Calculated properties

| Compound | Space group | Case | Method | Remark | Result | observed |
|---|---|---|---|---|---|---|
| orthorhombic nickel germanide | - | - | r2SCAN | - | D(E) averaged from about 0.4 eV below to about 0.4 eV above EF 0.310 states/eV per atom | - |
| Pb2Cs2Br3Cl3 | R-3m | (1,1) superlattice | HSE06@PBE | doubtful: the k-mesh, or the interpolation on it, may be too coarse | calculated band-gap energy 2.25 eV | CsPbBr1.5Cl1.5 (alloy, Pnma): band gap 2.72 eV |
| Ni2Pt2Fe3Mn | Amm2 | - | PBEsol | - | enthalpy of formation -0.08 eV per atom | - |
| halite (table salt) | - | - | PBE | doubtful: it includes the strain energy of another functional's geometry | enthalpy of formation -2.06 eV per atom | formation enthalpy -411 kJ/mol (298 K, bomb calorimetry) |
| Ni2Pt2Co2FeMn | P4/mmm | (2,2) superlattice | PET-OMat-S (machine-learned potential) | - | mean atomic volume 12.5 Å³/atom | - |
| niobium diselenide | - | isolated sheet, bilayer, parallel stacking, Se over Se | LDA | - | E_vac − EF 5.83 eV | - |
| Co2Mn2SbAs | P-4m2 | (2,2) superlattice | PBE | - | enthalpy of formation -0.11 eV per atom | - |
| AlCo2W | P4/mmm | - | EAM (force field) | - | single-crystal elastic constant C11 241.9 GPa; single-crystal elastic constant C12 48.54 GPa; single-crystal elastic constant C13 138.1 GPa; single-crystal elastic constant C33 249.4 GPa; single-crystal elastic constant C44 76.24 GPa; maximum phonon frequency at Γ (simulation cell) 317.1 1/cm | - |
| La2SbO2 | I4/mmm | - | r2SCAN | - | density ρ 6.226 g/cc; mean nearest-neighbour (NN) spacing 2.626 Å; length of lattice vector a 4.050 Å; c-axis length 14.03 Å; average distance d_avg from Sb to the 20 nearest atoms 3.895 Å | a = 4.067, c = 13.705 Å (anti-ThCr2Si2 type tetragonal, powder) |
| Cd3SSe2 | Imm2 | - | PBEsol | - | length of lattice vector a 4.245 Å; length of lattice vector b 12.74 Å; c-axis length 5.998 Å; density ρ 5.397 g/cc; mean nearest-neighbour (NN) spacing 2.564 Å; average distance d_avg from Se to the 4 nearest atoms 2.633 Å | - |
| PtPdGeSi | Pmn2_1 | (2,2) superlattice | PBE | - | average distance d_avg from Pd to the 10 nearest atoms 2.725 Å | - |
| YLaCF | R3m | (1,1) superlattice | optB88-vdW | - | D(E) averaged from about 0.4 eV below to about 0.4 eV above EF 0.349 states/eV per atom | - |
| Ru2LaKO6 | P4/mmm | - | MACE-MPA-0 (machine-learned potential) | - | mean atomic volume 12.8 Å³/atom | - |
| InTe | - | sheet, two layers, parallel, Te over In | PET-OMat-S+D3(BJ) (machine-learned potential) | - | interlayer binding energy Eb of the two sheets 0.305 J m⁻² | - |
| Sn2Cu2AuAg | P4/mmm | (2,2) superlattice | MACE-MPA-0 (machine-learned potential) | - | enthalpy of formation -0.02 eV per atom | - |
| MoSeTe | - | isolated sheet | PBE+D3(BJ) | - | enthalpy of formation -0.33 eV per atom | - |
| hafnium titanate | Pmma | (2,2) superlattice | PBE | - | average distance d_avg from Hf to the 6 nearest atoms 2.077 Å | - |
| CsSnP | P63mc | - | LAK | - | mh* (harmonic average over directions) 0.481 m0 | - |
| SnSSe | - | isolated sheet, 2L, parallel, top-layer Se over bottom-layer Sn | rev-vdW-DF2 | doubtful | EA 5.99 eV | - |
| Bi2SeTe2 | - | isolated sheet, 2L, parallel, top-layer Te over bottom-layer Se | HSEsol | doubtful | EA 5.31 eV | - |
| AlInP2 | Pmc2_1 | - | PBE+D3 | - | calculated band-gap energy 1.55 eV | Al0.5In0.5P (alloy, F-43m): smallest direct gap 2.69 eV (film, 5 K) |
| Ga2AlBP4 | Pm | - | PBE | - | mh* (harmonic average over directions) 0.306 m0 | - |
| ZB gallium(III) arsenide | - | - | PBE | - | length of lattice vector a 5.745 Å; density ρ 5.067 g/cc; mean nearest-neighbour (NN) spacing 2.488 Å; average distance d_avg from As to the 4 nearest atoms 2.488 Å | a = 5.65 Å (zincblende, 298 K), density 5.3 g/cm³ (cubic, single crystal) |
| germanium carbide | - | isolated sheet, two monolayers stacked with a 180° twist, carbon above germanium | LDA (VWN) | - | calculated band-gap energy 1.79 eV | - |
| tantalum(IV) sulfide | - | isolated sheet, bilayer, 180° twist, S on top of S | r²SCAN+D3(BJ) | - | E_vac − EF 5.12 eV | - |
| TiNbCN | P3m1 | - | PET-OMAD-S (machine-learned potential) | - | mean atomic volume 10.2 Å³/atom | - |
| Pd2SiGe | Pmc2_1 | (1,1) superlattice | PET-OMat-S (machine-learned potential) | - | mean atomic volume 15.9 Å³/atom | - |
| Pb2GeSi | P-4m2 | - | PBE | doubtful: it includes the strain energy of another functional's geometry | enthalpy of formation 0.36 eV per atom | - |
| AlFeCo2 | P4/mmm | - | PBEsol | - | length of lattice vector a 3.942 Å; c-axis length 2.860 Å; density ρ 7.498 g/cc; mean nearest-neighbour (NN) spacing 2.435 Å; average distance d_avg from Al to the 8 nearest atoms 2.435 Å | - |
| tungsten disulphide | - | isolated sheet | LDA | - | EA 3.94 eV | - |
| MgLiAs | P4/nmm | - | PBEsol | - | mean atomic volume 17.2 Å³/atom | - |
| TiHfGe2Si2 | P2 | (2,2) superlattice | PET-OMat-S (machine-learned potential) | - | bulk elastic modulus 121 GPa | - |